DFT results

Q: What does optB88-vdW give for a (11-20)-oriented slab of Al1 Sr1 (about 9 Å thick, with In for the outermost Al)?
A: The work function is 3.5 eV.

Task: estimate the r2SCAN result for a carbon dopant on a phosphorus site in Al6 N5 P1 (P31m) (1 in 6).
Answer: net spin moment of the cell 1 μB and largest spin moment on one atom 0.339 μB

Task: estimate the r2SCAN result for a (110)-oriented Hf5 In1 surface (P4/mmm) (4.4 Å film).
Answer: surface energy 1.6 J/m2

Q: What does r2SCAN give for the (010) surface of Ru5Rh (Cm) (6.7 Å film)?
A: The density of states within about 0.2 eV of the Fermi level is 1.298 states/eV per atom.

Task: estimate the r²SCAN+SOC result for a (100)-oriented In4 Sn1 Te5 surface (I4/mmm) (8.8 Å film).
Answer: density of states within about 0.2 eV of the Fermi level 0.405 states/eV per atom

Q: What does HSE06 give for a (100)-oriented Cu7 Pd3 surface (C2/m) (19.3 Å film) (remark: doubtful)?
A: The work function is 4.3 eV.

Task: estimate the DD-r²SCANH result for a neutral lanthanum vacancy (site 2 of 2) in La2 Na1 Nb1 O6 (R3) (30-atom cell) (remark: doubtful).
Answer: calculated widest gap near the Fermi level 3.006 eV

Task: estimate the LDA result for a (001)-oriented Co4 Fe1 Ni7 surface (P-1) (18.0 Å film) (remark: doubtful: it includes the strain energy of another functional's geometry).
Answer: surface energy 2.9 J/m2

Q: What does HISS give for the (010) surface of Y5ScN6 (C2/m) (15.3 Å film)?
A: The ionization energy is 3.1 eV.

Q: What does r2SCAN give for the (001) surface of V11Ru (Immm) (6.2 Å film)?
A: The work function is 4.9 eV.

Experimentally, TeO2 (P41212) has an optical gap of 3.69 eV (from a Tauc plot for an indirect gap, at room temperature, by diffuse reflectance, on a powder).
Task: estimate the HSE06 result for α-tellurium dioxide (P41212).
Answer: calculated band gap 4.1 eV

Task: estimate the r2SCAN result for a (101)-oriented Au1 Ni1 Sn4 surface (P4/mmm) (11.2 Å film).
Answer: mean distance to the nearest neighbour 2.709 Å, distance between the film's outermost nuclei 9.491 Å and shortest distance between two atoms 2.597 Å

Q: What does PET-OMat-S (machine-learned potential) give for a tantalum dopant on a molybdenum site in Al3 Mo2 V2 (R-3m) (1 in 8)?
A: The substitution energy is 0.4 eV.

Task: estimate the r2SCAN result for a (110)-oriented L21 ScPd2Ga surface (6.7 Å film).
Answer: density of states within about 0.2 eV of the Fermi level 0.621 states/eV per atom

Task: estimate the HSE06+D3 result for In4 S3 Sb4 Se1 (Cm).
Answer: mean distance from Se to its 3 nearest neighbours 2.641 Å and mean distance from S to its 3 nearest neighbours 2.528 Å

Task: estimate the LDA result for a (111)-oriented vacancy-ordered double perovskite cesium hexabromotellurate surface (Fm-3m) (18.8 Å film) (remark: doubtful: it includes the strain energy of another functional's geometry).
Answer: surface energy 0.1 J/m2

Task: estimate the LDA result for Cl3 H1 Mn1 (P-1) (remark: not the ground state).
Answer: net moment 1.0 μB/atom

Q: What does PBEsol+DMFT give for a (100)-oriented Co2 Ni5 Pd2 surface (C2/m) (5.1 Å film)?
A: The largest lasting moment of a d shell in the paramagnet is 1.885 μB and the largest instantaneous moment of a d shell is 1.964 μB.

Task: estimate the r2SCAN result for a cobalt dopant on an iridium site in skutterudite iridium triarsenide (1 in 8).
Answer: lattice constant a 8.481 Å, mean distance from the doped site to its 6 nearest neighbours 2.373 Å and change in volume per atom -1.174 %

Q: What does r²SCAN+rVV10 give for a (010)-oriented Cd1 F4 Ni1 surface (Cmmm) (10.4 Å film) (remark: doubtful: it includes the strain energy of another functional's geometry)?
A: The surface energy is 0.7 J/m2.

Q: What does HSE06 give for Cr1 Hf2 N3 (Immm)?
A: The net moment is 0.5 μB/atom.

Q: What does PET-OMAD-S (machine-learned potential) give for Ag1 Cu3 Hf1 In4 Mg4 Zr3 (R3m)?
A: The bulk modulus is 86 GPa.

Task: estimate the PBEsol result for CuAu-ordered copper indium sulfide.
Answer: elastic constant C33 97.31 GPa, elastic constant C44 35.73 GPa and Poisson's ratio (Hill average) 0.345

Q: What does HISS give for the (11-20) surface of InGaO2 (R-3m) (6.0 Å film)?
A: The electron affinity is 4.3 eV.

Q: What does r2SCAN give for a (001)-oriented Ca1 Cs2 F4 surface (I4/mmm) (7.4 Å film)?
A: The surface energy is 0.2 J/m2.

Q: What does PBEsol give for O3 V1 Zn1 (Cmcm)?
A: The mean electron mass is 1.50 m_e.

Task: estimate the HSE06 result for a (110)-oriented Pd1 Rh2 Ru1 surface (P4/mmm) (5.7 Å film) (remark: doubtful).
Answer: density of states within about 0.2 eV of the Fermi level 0.891 states/eV per atom

Q: What does r2SCAN give for a (11-20)-oriented Be1 Hf1 Si1 surface (P63/mmc) (7.4 Å film)?
A: The work function is 4.7 eV.

Q: What does r2SCAN give for an indium dopant on a zinc site (next to 4 Te) in Hg1 S1 Te2 Zn2 (P3m1) (1 in 8)?
A: The lattice constant a is 4.288 Å, the lattice constant c is 10.75 Å, the mean distance from the doped site to its 4 nearest neighbours is 2.811 Å and the change in volume per atom is 3.118 %.

Q: What does HSE06 give for Ga3 In1 P3 Sb1 (P3m1) (remark: doubtful: it includes the strain energy of another functional's geometry)?
A: The energy of formation is -0.3 eV/atom.

Task: estimate the HSE06 result for a (10-11)-oriented Mg2 Pd2 Sc1 surface (P-3m1) (12.7 Å film).
Answer: work function 3.6 eV

Q: What does r²SCAN+rVV10 give for As3 Ca2 Mg5 N2 (I4/mmm)?
A: The density of states within about 0.4 eV of the Fermi level is 0.474 states/eV per atom.